First-principles data

| compound | symmetry | system | theory | remark | result | experiment |
|---|---|---|---|---|---|---|
| ordered Ta0.5Nb0.5W0.5Mo1.5 | P2_1/m, monoclinic | - | r2SCAN | - | formation energy -0.10 eV per atom | - |
| Pt5Al | P4/mmm | neutral Pt vacancy (site 2 of 3), 54-atom cell, Al-rich | r2SCAN | - | defect formation enthalpy ΔH_f 0.80 eV | - |
| IrPtNi3Al5 | P4mm, tetragonal | - | SevenNet-0 (machine-learned potential) | - | V/N 13.0 Å³/atom | - |
| KMnF2Cl2 | C2/m | - | HSE06 | not the ground state | calculated widest DOS gap near the Fermi level E_F 2.805 eV; calculated energy gap between occupied and unoccupied states 2.805 eV; largest local magnetic moment (spin contribution) 3.413 Bohr magnetons | - |
| Ni15Sn4Sb | P4/mmm | Bi substituting for Sn (site 1 of 2), 25% Bi | SOGGA | doubtful: the average over energy may be far from the value at the Fermi level itself, and can even change the other way | density of states N(E) averaged over approximately E_F ± 0.4 eV 0.672 states/eV per atom | - |
| Y2PdGa | P4/mmm, tetragonal | (110) slab, 12.4 Å film | HSE06 | doubtful: it includes the strain energy of another functional's geometry | surface energy σ 1.11 J m-2 | - |
| Ti2TaMn | P4/mmm, tetragonal | (110) slab, 4.2 Å film | r2SCAN | - | work function Φ 4.25 eV | - |
| InCoF6 | R-3, rhombohedral | - | r2SCAN+rVV10 | doubtful: the run may have ended in a false, metastable or unconverged electronic or spin state | density of states N(E) averaged over approximately E_F ± 0.4 eV 0.346 states/eV per atom; near-E_F spin polarization -99.97 % | - |
| pseudo-scheelite CsO4I | - | (001) slab, 21.6 Å film | PBEsol | - | ionization potential 7.31 eV | - |
| Sc2TiZn6 | P6/mmm | (10-10) surface, 6.4 Å film | r2SCAN | - | density of states N(E) averaged over approximately E_F ± 0.2 eV 0.569 states/eV per atom; largest local magnetic moment (spin contribution) 1.369 Bohr magnetons | - |
| RuRh2Pt | I-4m2, tetragonal | (100) slab, 5.7 Å film | HSE03 | - | work function Φ 5.06 eV | - |
| RbKOsO2F4 | Cm, monoclinic | - | DD-RSH-CAM | - | calculated band gap 6.40 eV | - |
| Y5Pd4In | P4/mmm, tetragonal | - | MACE-MPA-0 (machine-learned potential) | - | formation energy -0.81 eV per atom | - |
| LiCrBr4 | P2/m, monoclinic | freestanding sheet, 3 layers | HISS | - | ionization potential 7.86 eV | - |
| HfCoSi | Pnma, orthorhombic | gold atom occupying a cobalt lattice site (Au_Co), 1 in 8 | BEEF-vdW | - | substitution energy 1.15 eV | - |
| Ga5AlN3As3 | P31m, trigonal | - | r2SCAN+SOC | doubtful: it includes the strain energy of another functional's geometry | formation energy -0.26 eV per atom | - |
| FePd2Ni7 | P2/m, monoclinic | copper atom occupying a palladium lattice site (Cu_Pd), 1 in 6 | PBEsol | - | substitution energy -0.14 eV | - |
| KAuCdS2 | P2/c, monoclinic | (010) slab, 5.3 Å film | HISS | - | calculated direct gap E_g,dir 3.422 eV | - |
| W3VS7Te | P3m1, trigonal | neutral vacant sulfur site (Va_S) (site 4 of 7), 36-atom cell | HSE03 | - | net spin magnetic moment per cell 2.931 Bohr magnetons; largest local magnetic moment (spin contribution) 0.998 Bohr magnetons | - |
| ordered Hg0.5Zn0.5Se0.75Te0.25 | P-4m2, tetragonal | neutral selenium interstitial (Se_i), 32-atom cell | r2SCAN | doubtful: the cell, or its vacuum, may be too small for this result | maximum change in position of a host atom 1.342 Å | - |
| ZrSi3O8 | Cmmm, orthorhombic | - | HSE06 | - | calculated widest DOS gap near the Fermi level E_F 4.750 eV; calculated energy gap between occupied and unoccupied states 4.750 eV | - |
| ZrSn3O8 | Immm, orthorhombic | - | MACE-MPA-0 (machine-learned potential) | - | enthalpy of mixing ΔH_mix from the P42/mnm end members SnO2 and ZrO2 32.43 meV/atom | - |
| TaIrAl | P-62m, hexagonal | - | r2SCAN | - | cell parameter a 7.432 Å; c-axis length 2.921 Å | - |
| SrGe2O5 | P-1 | - | HSE06 | - | strong-absorption edge at α = 10 × 10⁴ cm⁻¹ 5.459 eV; power reflection coefficient at 589 nm 9.710 %; index of refraction n for 589 nm light 1.905; optical extinction coefficient at a wavelength of 589 nm 0.000; index of refraction n for 193 nm light 2.196; optical extinction coefficient at a wavelength of 193 nm 0.331 | - |
| TlSe-type In0.5Ga0.5Te | - | nickel atom occupying an indium lattice site (Ni_In), 1 in 8 | HSE06 | - | calculated widest DOS gap near the Fermi level E_F 0.511 eV; calculated energy gap between occupied and unoccupied states 0.511 eV; net spin magnetic moment per cell 1 Bohr magnetons; largest local magnetic moment (spin contribution) 1.011 Bohr magnetons | - |
| TaCuZn2 | - | (110)-oriented film, about 8 Å thick, with Co for the outermost Cu | r2SCAN | - | density of states N(E) averaged over approximately E_F ± 0.2 eV 0.508 states/eV per atom; near-E_F spin polarization -8.74 %; largest local magnetic moment (spin contribution) 1.786 Bohr magnetons | - |
| TaGe2 | Fmmm, orthorhombic | - | HSE06 | - | V/N 16.0 Å³/atom | TaGe2 (P6222): volume 15.79 Å³/atom (diffraction) |
| Sc2MnPt9 | P4/mmm, tetragonal | neutral manganese antisite on the platinum site (Mn_Pt) (site 1 of 4), 24-atom cell | PBEsol | - | density of states N(E) averaged over approximately E_F ± 0.4 eV 0.672 states/eV per atom; near-E_F spin polarization 22.65 %; net spin magnetic moment per cell 11.86 Bohr magnetons; largest local magnetic moment (spin contribution) 3.764 Bohr magnetons | - |
| Pb2CdSSe2 | I4mm, tetragonal | neutral sulfur antisite on the cadmium site (S_Cd), 30-atom cell, from the pure elements | MS-B86bl | doubtful: it includes the strain energy of another functional's geometry | defect formation enthalpy ΔH_f 2.58 eV | - |
| Hf4MoWSi4 | P4/m | - | HSE06 | - | density of states N(E) averaged over approximately E_F ± 0.4 eV 0.255 states/eV per atom; polycrystalline shear modulus in the Voigt-Reuss-Hill approximation 99.59 GPa; Young's modulus E in the Hill approximation 254.2 GPa; Hill-averaged Poisson ratio 0.276; longitudinal wave speed c_L in a polycrystal 5.387 km s⁻¹; transverse elastic wave velocity in the polycrystal 2.995 km s⁻¹ | - |
| Cs2Cd2SPo2 | C2/m, monoclinic | (010) slab, 4.7 Å film | HISS | - | calculated direct gap E_g,dir 2.770 eV | - |
| Ba2CN2Br2 | C2/m, monoclinic | (010) slab, 9.2 Å film | PET-OMat-S (machine-learned potential) | - | surface energy σ 0.28 J m-2 | - |